Formula  Symmetry  Case  Functional  Theoretical minimum vertical band gap [eV]  measured
pyroxene-type GaBiO<sub>3</sub>  -  -0.75% isotropic strain within the (010) plane  DFT-PBEsol  1.950  -
Zn5SSe4  I-4  -  DFT (r2SCAN)  2.014  ZnS0.2Se0.8 (P63mc): band gap = 2.84 eV (nanostructure, UV-vis absorption edge)
γ-TaNO  -  -4.5% axial strain in the [001] direction  r2SCAN+D3(BJ)  2.748  unstrained TaNO (C2/m): smallest direct gap = 2.59 eV (powder, optical)
ordered Hg<sub>0.2</sub>Zn<sub>0.8</sub>Te  #156  -  SOGGA  0.422  -
ullmannite-type IrSbS  -  -  DFT (r2SCAN)  1.860  -
TiAs<sub>2</sub>O<sub>6</sub>Cl<sub>2</sub>  #147  -  SCAN0  5.657  -
La<sub>2</sub>O<sub>2</sub>Se  #139  +0.5% isotropic strain within the (001) plane  hybrid DFT (HSE06)  3.604  -
monoclinic NbAlO<sub>4</sub>  #12  -  hybrid DFT (HSE06)  5.372  -
CdI2-type NiO<sub>2</sub>  -  -0.75% axial strain in the [1-100] direction  DFT (LDA)  0.964  -
Mg<sub>2</sub>LiKAs<sub>2</sub>  #99  -  rMGGAC  2.413  -
Hf<sub>2</sub>ZrSSe<sub>5</sub>  #156  -1.5% axial strain in the [11-20] direction  r2SCAN+rVV10  1.074  -
InScS<sub>2</sub>  #166  -  DFT (r2SCAN)  1.551  -
delafossite AgAlO2  R-3m  +4.5% shear strain between [0001] and [11-20]  r2SCAN+D4  3.361  -
YGaN2  R3m  on the lattice of ScGaN2  DFT (r2SCAN)  2.324  -
ordered Mg<sub>0.5</sub>Cd<sub>0.5</sub>Se  #115  -  HISS  2.748  -
AgCN  #183  -  evGW0@r2SCAN  3.818  -
SrClI  #62  -  evGW0@PBEsol  5.496  -
RbH2PO3S  Cm  -  hybrid DFT (HSE06)  5.922  -
In<sub>2</sub>ScLaO<sub>6</sub>  #148  +1.6% uniaxial deformation along [11-20], cell otherwise fixed  hybrid DFT (HSE06)  4.438  -
ScPOTeSe<sub>2</sub>  #1  constrained to the AlPOTeSe<sub>2</sub> lattice  DD-RSH-CAM  2.187  -
CsH<sub>2</sub>N  #8  +2% isotropic strain within the (100) plane  r2SCAN+D3(BJ)  2.521  -
InGaS2  R3m  -3% biaxial strain in the (0001) plane  HSE06+D3(BJ)  2.701  -
chalcopyrite CdSiAs<sub>2</sub>  -  -  hybrid DFT (HSE06)  1.443  band gap = 1.6 eV (chalcopyrite, 298 K)
PbSi<sub>4</sub>O<sub>9</sub>  #5  -  DD-PBE0  6.166  -
Rb<sub>3</sub>BrI<sub>2</sub>  #164  constrained to the K<sub>3</sub>BrI<sub>2</sub> lattice  BLYP  3.968  -
Ge5Si3  R3m  -  MS0  1.270  -
ordered Mg<sub>0.5</sub>Zn<sub>0.5</sub>O  #65  under an applied pressure of 4.5 GPa  DFT (r2SCAN)  2.666  Mg0.5Zn0.5O (alloy, P63mc): band gap = 4.5 eV (film)
RhAg<sub>2</sub>RbF<sub>6</sub>  #148  (11-20) biaxial strain, ε<sub>∥</sub> = +1.6%, ε<sub>⊥</sub> = 0  DFT-PBEsol  1.498  -
K<sub>4</sub>IClBr<sub>2</sub>  #82  +1.5% isotropic strain within the (001) plane  HSEsol  4.978  -
4H-SiC  -  -  DFT-PBEsol  3.235  SiC (3C, F-43m): smallest direct gap = 6.0 eV (298 K)
Cd<sub>2</sub>MgS<sub>3</sub>  #71  shear strain of +3% between the [010] and [001] directions  hybrid DFT (HSE06)  1.701  -
Ga<sub>4</sub>CN<sub>2</sub>O  #121  -  sX-LDA  2.503  -